PET-MAD-S 1.6 (machine-learned potential) predicts that Rb4IBr3F4 in Amm2 has a GH of 8.83 GPa, a Young's modulus (Voigt–Reuss–Hill average) of 23.39 GPa, an ω_max(Γ) of the simulation cell of 292.7 cm⁻¹, a mixing enthalpy with respect to I4/mmm RbBrF and I4/mmm RbIF of -6.898 meV per atom, a Voigt-Reuss-Hill Poisson ratio ν_VRH of 0.325 and a longitudinal sound velocity vl (polycrystalline) of 2.940 km s⁻¹.

DFT (PBEsol) predicts that Rb₃RhH₆ in Fm-3m (-2.4% uniaxial strain parallel to [110]) has a frequency of the lowest Γ-point optical mode (negative values denote imaginary frequencies) of 74.97 cm⁻¹, an average ε∞ of 3.574 and a zero-frequency electronic refractive index (directional average) of 1.891.

DFT (PBEsol) gives Hf₂IrCu in Fm-3m (lattice parameters set to Hf₂FeCu values) a density of states N(E) averaged over approximately EF ± 0.2 eV of 0.651 states/eV per atom and a mean Fermi velocity ⟨vF⟩ of 4.541 10⁵ m/s.

r2SCAN meta-GGA gives InGa₂B₂N₅ in R3m (at 1.5 GPa) an a-axis lattice constant of 3.019 Å, a lattice parameter c of 37.55 Å, a mass density of 5.815 g cm⁻³, a mean nearest-neighbour distance of 1.728 Å and an average distance from the N site to its first coordination shell of 1.822 Å.

DFT-LDA predicts that Na₂CaGeCl₆ in R3 has a mean atomic volume of 23.8 Å^3/atom.

HISS gives CuNb₃O₈ in C2/c a mean atomic volume of 11.6 Å^3/atom. As measured, CuNb3O8 (P21/c) has a volume of 11.67 Å³/atom (diffraction).

HSE06 hybrid DFT predicts that SrMg4Sc in F-43m (+1.6% uniaxial strain along [110]) has a mean atomic volume of 27.3 Å^3/atom.

PET-OMat-S (machine-learned potential) gives VAu in P4/mmm a mean atomic volume of 15.7 Å^3/atom.

r2SCAN meta-GGA predicts that NaTl₂GaF₆ in P-3m1 (remark: doubtful) has a directionally averaged hole effective mass (harmonic mean) of 2.201 mₑ.

r2SCAN meta-GGA gives Sr3S2Se in P-3m1 a mean atomic volume of 28.7 Å^3/atom.

DFT (PBEsol) gives Hf₂VIrO₈ in Cmm2 a Debye temperature (elastic) of 479.9 K.

HSE06 hybrid DFT predicts that SrGeF₆ (strontium hexafluorogermanate) in R-3 has a calculated minimum direct band gap of 8.725 eV, a GH of 10.21 GPa, a Young's modulus (Voigt–Reuss–Hill average) of 18.94 GPa, an elastic stiffness c11 of 18.94 GPa, an elastic stiffness c12 of -10.14 GPa and an elastic stiffness c13 of 3.99 GPa.